DFT results

Crystal; Symmetry; Case; Functional; Remark; Result; experiment
IrAl4; R-3m, rhombohedral; -; r2SCAN meta-GGA; -; "crystallographic density Dx 6.528 g/cc; average distance from each atom to its closest neighbor 2.673 Å; lattice parameter a 2.852 Å; c 32.52 Å; average distance from the Ir site to its 6 nearest neighbors 2.575 Å"; -
Ga5N2P2As; R3m, rhombohedral; -; MACE-MPA-0 (machine-learned potential); -; heat of formation -0.21 eV atom⁻¹; -
CaCuNiGa2; I-4m2, tetragonal; -; GGA-PBEsol; -; wavenumber of the lowest-lying optical phonon at the Brillouin zone centre (negative if imaginary) 55.80 cm⁻¹; -
TiSe; P-6m2; -; PBEsol+SOC; -; "near-Fermi-level density of states (DOS, window half-width ≈ 0.2 eV) 0.215 states/eV per atom; Fermi-surface average of vF 2.251 10⁵ m/s"; -
magnesium acetylide; P42/mnm, tetragonal; -; DD-PBE0; -; calculated band gap Eg 4.36 eV; -
Y3IrNi2Al3; P-62m, hexagonal; -; HSE06 hybrid DFT; doubtful: it includes the strain energy of another functional's geometry; heat of formation -0.75 eV atom⁻¹; -
Ge2Si; I41/amd; -; sX-LDA; -; calculated minimum vertical band gap 0.714 eV; -
HfZrSnC; P63mc, hexagonal; -; TPSS; -; near-Fermi-level density of states (DOS, window half-width ≈ 0.2 eV) 0.392 states/eV per atom; -
K4Au4Se3S; Pm; -; GW (G0W0@HSE06); -; calculated band gap Eg 3.54 eV; -
Cd3Nb2O8; C2/m, monoclinic; -; r2SCAN meta-GGA; without LO-TO splitting; top zone-centre optical mode 837 cm⁻¹; -
ZrTa2C2; Immm; -; PET-OMAD-S (machine-learned potential); -; heat of formation -0.77 eV atom⁻¹; -
cubic BAs; F-43m; +2% biaxial strain in the (110) plane, other dimensions held; r2SCAN meta-GGA; -; calculated band gap Eg 1.27 eV; unstrained BAs (cubic (zinc blende), F-43m): band gap = 1.82 eV (single crystal, 300 K, UV-visible absorption)
Al3PAs2; I-4m2, tetragonal; under biaxial strain of -2% in the (001) plane; r2SCAN meta-GGA; -; "E(ε) − E(0) 7.299 meV per atom; average of the two in-plane principal stresses (tension taken as positive) -2.708 GPa"; -
CdLa3O; Pm-3m, cubic; uniaxial strain ε = +2% along [110]; AM05; doubtful; near-Fermi-level density of states (DOS, window half-width ≈ 0.2 eV) 0.672 states/eV per atom; -
VTaCB; P-6m2, hexagonal; -; GGA-PBEsol; -; "near-Fermi-level density of states (DOS, window half-width ≈ 0.2 eV) 0.339 states/eV per atom; Fermi-surface average of vF 4.352 10⁵ m/s; Hill-averaged shear modulus GH 77.71 GPa; VRH Young's modulus 208.4 GPa; elastic stiffness coefficient c11 274.4 GPa; elastic stiffness coefficient c12 230.5 GPa"; -
Cu3NbSe3Te; R3m, rhombohedral; -; DD-RSH-CAM; -; calculated minimum vertical band gap 2.830 eV; -